Simulation summary

- ordered In$_{0.25}$Ga$_{0.75}$As in Pmm2, No. 25: r2SCAN average volume per atom 24 A^3/atom
- Pt$_3$Rh in Pm-3m, No. 221, pressure: 6 GPa: LDA average volume per atom 14 A^3/atom
- Cs$_2$BaCaZnSe$_4$ in Cm, No. 8, biaxially strained by +1% in the (010) plane: PBEsol average volume per atom 35 A^3/atom
- Rb$_2$CuAgZn$_2$Se$_4$ in C2/m, No. 12, uniaxial strain ∥ [100]: -1.6%: r2SCAN average volume per atom 27 A^3/atom
- Ti$_2$CoAl$_3$ in P4/mmm, No. 123: HSE06 average volume per atom 14 A^3/atom
- rock-salt titanium(IV) carbide in Fm-3m, No. 225, uniaxial strain ∥ [001]: +1.5%: r2SCAN+rVV10 average volume per atom 10 A^3/atom [measured: unstrained TiC (Fm-3m): volume 10.13 Å³/atom (diffraction)]
- ordered HgSe$_{0.75}$Te$_{0.25}$ in Cm, No. 8: PBEsol average volume per atom 30 A^3/atom
- RbCoSe$_2$ in I-4m2, No. 119: r2SCAN average volume per atom 25 A^3/atom